Calculated properties

AsAl2BN4 (Cm) / PBE+D3(BJ) / volume 9 Å³/atom
tetragonal ZnIn2SiO6 (I4/m, #87) / DFT-r2SCAN (remark: doubtful) / hole mass (harmonic mean over directions) 1.340 m_e
trigonal Mo3IrCuAl3 (P3m1, #156) / PET-MAD-S 1.6 (machine-learned potential) / volume 16 Å³/atom
graphite (C) (P63/mmc), +1% biaxial strain in the (0001) plane / DFT (LDA) / energy relative to the unstrained cell 6.376 meV/atom / mean in-plane stress, positive in tension 12.38 GPa
TaNbBi2 (Cm) / DFT-PBEsol (remark: doubtful) / shear modulus (Hill average) 52.38 GPa / Young's modulus (Hill average) 137.9 GPa / Poisson's ratio (Hill average) 0.316 / longitudinal speed of sound in a polycrystal 3.894 km/s / transverse speed of sound in a polycrystal 2.019 km/s / elastic Debye temperature 238.8 K
cubic strontium titanate (Pm-3m, #221), ε_[001] = -1%, uniaxial / DFT-PBE / mean electron mass 0.58 m_e; vs measured: SrTiO3 (Pm-3m): electron mass = 1.3 m_e (density-of-states, degenerate n-type, Schottky barrier tunnelling)
rhombohedral ordered Ba0.5Sr0.5TiO3 (R3m, #160), -1% isotropic strain within the (0001) plane / PBE+U (remark: doubtful) / hole mass (harmonic mean over directions) 1.114 m_e
monoclinic MgSnO2 (Pm, #6), keeping the CdSnO2 lattice / rev-vdW-DF2 / mean electron mass 0.47 m_e
Pt3Ni3GeSi2 (I-4m2) / DFT-r2SCAN (remark: doubtful: it includes the strain energy of another functional's geometry) / energy of formation -0.5 eV/atom
δ-tungsten mononitride (P-6m2, #187), +3% isotropic strain within the (0001) plane / CHGNet 0.3.0 (machine-learned potential) / energy relative to the unstrained cell 18.61 meV/atom / mean in-plane stress, positive in tension 9.301 GPa
cubic titanium dioxide (Fm-3m, #225), keeping the ZrO2 lattice / DFT-PBEsol / bulk modulus 132 GPa; vs measured: unstrained TiO2 (phase not stated): bulk modulus = 208 GPa
trigonal ordered Cd0.5Mg0.5S0.5Se0.5 (P3m1, #156), at 4 GPa / DFT-PBEsol / mean electron mass 0.16 m_e
tetragonal KSrZrNbO6 (P4/nmm, #129), +2.25% isotropic strain within the (001) plane / PET-MAD-S 1.6 (machine-learned potential) / energy relative to the unstrained cell 15.50 meV/atom / mean in-plane stress, positive in tension 7.811 GPa
19H-silicon carbide, -1.5% isotropic strain within the (0001) plane / PET-MAD-S 1.6+D3(BJ) (machine-learned potential) / volume 10 Å³/atom; vs measured: unstrained SiC (P3m1): volume = 10.34 Å³/atom (diffraction)
In5Sb4As (R3m) / DFT (LDA) / volume 32 Å³/atom
MoSTe, sheet, -1.5% biaxial strain in its plane / HSE06@PBE / calculated smallest direct gap 2.213 eV
GeTiO3 (Amm2) / DFT-PBE / hole mass (harmonic mean over directions) 0.767 m_e
half-Heusler TiCoAs (F-43m), +1.5% shear strain between [001] and [110] / DFT-PBEsol / mean distance to the nearest neighbour 2.384 Å / shortest distance from Ti to its first shell of neighbours 2.383 Å / longest distance from Ti to its first shell of neighbours 2.413 Å
rhombohedral ordered InSe0.75S0.25 (R3m, #160), at 1 GPa / DFT-HSE06 / calculated smallest direct gap 0.797 eV
monoclinic yttrium tantalate (C2/m, #12), ε_[100] = -3%, uniaxial / DFT-PBE / longest distance from Ta to its first shell of neighbours 2.269 Å / mean transverse strain 0.950 %
La2FeAlO6 (Fm-3m), at 3 GPa / DFT-PBEsol (remark: doubtful: the cells may be in different spin or electronic states, so their differences needn't come from the stated change) / density of states within about 0.2 eV of the Fermi level 0.704 states/eV per atom / spin polarisation near the Fermi level -22.92 % / largest spin moment on one atom 2.652 μB
tetragonal Pb2TiSiO6 (P4/mmm, #123), keeping the Ca2TiSiO6 lattice / DFT-PBE / mean distance to the nearest neighbour 1.986 Å / mean distance from the Pb site to its 12 nearest neighbours 2.656 Å
cubic perovskite potassium nickel trifluoride (Pm-3m, #221), +1.5% biaxial strain parallel to (001), zero out-of-plane strain / DFT-PBEsol (remark: not the ground state) / largest spin moment on one atom 1.725 μB; vs measured: unstrained KNiF3 (perovskite, Pm-3m): ordered moment = 1.9 μB (for Ni, neutron diffraction)
rutile-type ruthenium dioxide / WC (remark: doubtful: it includes the strain energy of another functional's geometry) / energy relative to the Pa-3 structure -43.95 meV/atom
monoclinic ordered Sn0.625Ge0.375O (Cm, #8), at 1.5 GPa / DFT (LDA) / calculated smallest direct gap 1.452 eV
cubic LuIn3 (Pm-3m, #221) / DFT (LDA) / volume 22 Å³/atom; vs measured: volume = 23.59 Å³/atom (diffraction)
RbMnHg3F9 (P-6c2) / PBE+U / largest spin moment on one atom 4.650 μB
monoclinic Co7Cu (C2/m, #12) / MEAM (force field) / volume 11 Å³/atom
6H-rubidium magnesium fluoride, +2.4% isotropic strain within the (0001) plane / DFT-PBE / calculated smallest direct gap 6.753 eV
klockmannite CuSe (P63/mmc) / rev-vdW-DF2 / density of states within about 0.4 eV of the Fermi level 0.332 states/eV per atom
orthorhombic PdPb4 (Ccce, #68), ε_[010] = +0.5%, uniaxial / DFT-PBEsol (remark: doubtful) / density of states within about 0.2 eV of the Fermi level 0.506 states/eV per atom / energy relative to the unstrained cell -0.045 meV/atom
orthorhombic ordered In0.5Ga0.5N (Pmn2_1, #31), -2% isotropic strain within the (001) plane / GFN1-xTB (tight binding) / energy relative to the unstrained cell 6.651 meV/atom / mean in-plane stress, positive in tension -3.680 GPa